1. Sr₂MgIrO₆ (strontium magnesium iridium oxide) (I4/m, no. 87): r2SCAN and HSE06 electronic dielectric constant 5.20, lattice contribution to the permittivity ε_latt 13.0, refractive index 2.28, refractive index anisotropy (Δn) 0.035, sub-bandgap reflectance 0.152, high-frequency polarizability α∞ 17.0 Å³ per formula unit
2. cubic neodymium aluminate: DFT-HSE06 electronic dielectric constant 4.19, refractive index 2.05, refractive index anisotropy (Δn) 0.000, sub-bandgap reflectance 0.118, high-frequency polarizability α∞ 6.47 Å³ per formula unit
3. Fe₂O₁₂Se₄Sr (P2/m, no. 10): r2SCAN+U and HSE06 electronic dielectric constant 3.59, lattice contribution to the permittivity ε_latt 7.06, refractive index 1.89, refractive index anisotropy (Δn) 0.124, sub-bandgap reflectance 0.096, high-frequency polarizability α∞ 30.5 Å³ per formula unit
4. TaFeRuAl intermetallic (F-43m, no. 216): DFT-HSE06 electronic dielectric constant 19.8, refractive index 4.45, refractive index anisotropy (Δn) 0.000, sub-bandgap reflectance 0.401, high-frequency polarizability α∞ 11.2 Å³ per formula unit
5. cesium manganese chloride (R-3m, no. 166): DFT-HSE06 electronic dielectric constant 2.96, refractive index 1.72, refractive index anisotropy (Δn) 0.033, sub-bandgap reflectance 0.070, high-frequency polarizability α∞ 13.0 Å³ per formula unit [observed: refractive index 1.7186 (I, at 643.3 nm, along c)]
6. pyrochlore neodymium zirconate: DFT-HSE06 electronic dielectric constant 4.17, refractive index 2.04, refractive index anisotropy (Δn) 0.000, sub-bandgap reflectance 0.117, high-frequency polarizability α∞ 18.8 Å³ per formula unit
7. KLi₆TaO₆ (potassium lithium tantalum oxide) (R-3m, no. 166): DFT-HSE06 electronic dielectric constant 3.09, refractive index 1.76, refractive index anisotropy (Δn) 0.027, sub-bandgap reflectance 0.076, high-frequency polarizability α∞ 13.6 Å³ per formula unit
8. cubic cerium dioxide: DFT-r2SCAN electronic dielectric constant 6.93, lattice contribution to the permittivity ε_latt 21.6, refractive index 2.63, refractive index anisotropy (Δn) 0.000, sub-bandgap reflectance 0.202, high-frequency polarizability α∞ 6.37 Å³ per formula unit [observed: electronic permittivity 5.31 (single crystal, transmissivity and reflectivity), refractive index 2.2 (cubic, at 5000 nm)]
9. AsAuOS (P2₁, no. 4): DFT-HSE06 electronic dielectric constant 4.84, refractive index 2.20, refractive index anisotropy (Δn) 0.223, sub-bandgap reflectance 0.141, high-frequency polarizability α∞ 12.3 Å³ per formula unit
10. M-dysprosium tantalate: DFT-r2SCAN electronic dielectric constant 4.31, lattice contribution to the permittivity ε_latt 14.3, refractive index 2.08, refractive index anisotropy (Δn) 0.117, sub-bandgap reflectance 0.123, high-frequency polarizability α∞ 9.18 Å³ per formula unit [observed: DyTaO4 (M'-type fergusonite, P2/a, P2/c): electronic permittivity 4.66 (ceramic, 300 K, infrared reflectivity fit)]
11. Ba2MoF8 (C2/m): DFT-HSE06 electronic dielectric constant 2.21, refractive index 1.49, refractive index anisotropy (Δn) 0.055, sub-bandgap reflectance 0.038, high-frequency polarizability α∞ 13.8 Å³ per formula unit
12. SnGe2F8 (C2/m): DFT-HSE06 electronic dielectric constant 2.62, refractive index 1.62, refractive index anisotropy (Δn) 0.095, sub-bandgap reflectance 0.056, high-frequency polarizability α∞ 13.6 Å³ per formula unit
13. strontium hexahydroxocuprate(II) (P2₁/c, no. 14): DFT-HSE06 electronic dielectric constant 2.93, refractive index 1.71, refractive index anisotropy (Δn) 0.034, sub-bandgap reflectance 0.069, high-frequency polarizability α∞ 13.3 Å³ per formula unit
14. O₅PW (P2₁2₁2₁, no. 19): r2SCAN+U and HSE06 electronic dielectric constant 4.18, lattice contribution to the permittivity ε_latt 6.53, refractive index 2.04, refractive index anisotropy (Δn) 0.337, sub-bandgap reflectance 0.118, high-frequency polarizability α∞ 11.9 Å³ per formula unit
15. SrFe3O(PO4)3 (P21/m): DFT-HSE06 electronic dielectric constant 3.35, refractive index 1.83, refractive index anisotropy (Δn) 0.048, sub-bandgap reflectance 0.086, high-frequency polarizability α∞ 25.9 Å³ per formula unit
16. Rb₂Co₃S₄ (rubidium cobalt sulfide) (Ibam, no. 72): DFT-HSE06 electronic dielectric constant 4.88, refractive index 2.21, refractive index anisotropy (Δn) 0.352, sub-bandgap reflectance 0.142, high-frequency polarizability α∞ 27.6 Å³ per formula unit
17. B₂K₃Nb₃O₁₂ (P31m, no. 157): DFT-r2SCAN electronic dielectric constant 4.08, lattice contribution to the permittivity ε_latt 19.2, refractive index 2.02, refractive index anisotropy (Δn) 0.023, sub-bandgap reflectance 0.114, high-frequency polarizability α∞ 32.1 Å³ per formula unit
18. Mg₂HgCdS₄ (magnesium mercury cadmium sulfide) (I-42m, no. 121): DFT-HSE06 electronic dielectric constant 4.80, refractive index 2.19, refractive index anisotropy (Δn) 0.024, sub-bandgap reflectance 0.139, high-frequency polarizability α∞ 25.7 Å³ per formula unit
19. La3Re2O10 (C2/m): r2SCAN and HSE06 electronic dielectric constant 5.53, lattice contribution to the permittivity ε_latt 18.9, refractive index 2.35, refractive index anisotropy (Δn) 0.472, sub-bandgap reflectance 0.163, high-frequency polarizability α∞ 28.8 Å³ per formula unit
20. CaLu2O4 (Pnma): DFT-HSE06 electronic dielectric constant 3.76, refractive index 1.94, refractive index anisotropy (Δn) 0.053, sub-bandgap reflectance 0.102, high-frequency polarizability α∞ 10.5 Å³ per formula unit
21. CdZn₄Te₅ (cadmium zinc telluride) (P3m1, no. 156): r2SCAN and r2SCAN+rVV10 electronic dielectric constant 7.62, lattice contribution to the permittivity ε_latt 2.49, refractive index 2.76, refractive index anisotropy (Δn) 0.043, sub-bandgap reflectance 0.219, high-frequency polarizability α∞ 48.2 Å³ per formula unit
22. Ca₂O₇Te₂ (Cm, no. 8): DFT-HSE06 electronic dielectric constant 3.52, refractive index 1.88, refractive index anisotropy (Δn) 0.203, sub-bandgap reflectance 0.093, high-frequency polarizability α∞ 17.4 Å³ per formula unit
23. palladium diphosphide (C2/c, no. 15): DFT-HSE06 electronic dielectric constant 15.4, refractive index 3.93, refractive index anisotropy (Δn) 0.241, sub-bandgap reflectance 0.353, high-frequency polarizability α∞ 10.0 Å³ per formula unit
24. GaGeO₃ (P-31m, no. 162): DFT-HSE06 electronic dielectric constant 3.54, refractive index 1.88, refractive index anisotropy (Δn) 0.064, sub-bandgap reflectance 0.093, high-frequency polarizability α∞ 6.80 Å³ per formula unit
25. Zn3GeF8 (Cm): DFT-r2SCAN (remark: has imaginary modes) electronic dielectric constant 2.30, refractive index 1.52, refractive index anisotropy (Δn) 0.044, sub-bandgap reflectance 0.042, high-frequency polarizability α∞ 13.2 Å³ per formula unit, highest LO frequency of the IR-active modes 620 cm⁻¹
26. Rb2MoO4 (Pnma): DFT-r2SCAN (remark: has imaginary modes) electronic dielectric constant 2.60, refractive index 1.61, refractive index anisotropy (Δn) 0.024, sub-bandgap reflectance 0.055, high-frequency polarizability α∞ 11.9 Å³ per formula unit, highest LO frequency of the IR-active modes 919 cm⁻¹
27. KTeOF3 (P42/n): DFT-r2SCAN electronic dielectric constant 2.53, lattice contribution to the permittivity ε_latt 6.21, refractive index 1.59, refractive index anisotropy (Δn) 0.028, sub-bandgap reflectance 0.052, high-frequency polarizability α∞ 8.07 Å³ per formula unit
28. Ag₂Cr₂S₆Sb (C2/m, no. 12): r2SCAN and HSE06 electronic dielectric constant 7.26, lattice contribution to the permittivity ε_latt 3.30, refractive index 2.69, refractive index anisotropy (Δn) 0.438, sub-bandgap reflectance 0.210, high-frequency polarizability α∞ 40.3 Å³ per formula unit
29. RuGa₃ intermetallic (P4₂/mnm, no. 136): DFT-HSE06 electronic dielectric constant 16.4, refractive index 4.05, refractive index anisotropy (Δn) 0.059, sub-bandgap reflectance 0.365, high-frequency polarizability α∞ 14.0 Å³ per formula unit
30. Ba₂YFeO₆ (barium yttrium iron oxide) (Fm-3m, no. 225): r2SCAN+U and HSE06 electronic dielectric constant 5.84, lattice contribution to the permittivity ε_latt 19.4, refractive index 2.42, refractive index anisotropy (Δn) 0.000, sub-bandgap reflectance 0.172, high-frequency polarizability α∞ 20.3 Å³ per formula unit
31. Ba₃AlAs₃ (barium aluminum arsenide) (Cmce, no. 64): r2SCAN and r2SCAN+rVV10 electronic dielectric constant 8.29, lattice contribution to the permittivity ε_latt 10.7, refractive index 2.88, refractive index anisotropy (Δn) 0.142, sub-bandgap reflectance 0.235, high-frequency polarizability α∞ 38.4 Å³ per formula unit
32. AgCuCrF₆ (silver copper chromium fluoride) (C2/c, no. 15): DFT-HSE06 electronic dielectric constant 2.44, refractive index 1.56, refractive index anisotropy (Δn) 0.074, sub-bandgap reflectance 0.048, high-frequency polarizability α∞ 9.52 Å³ per formula unit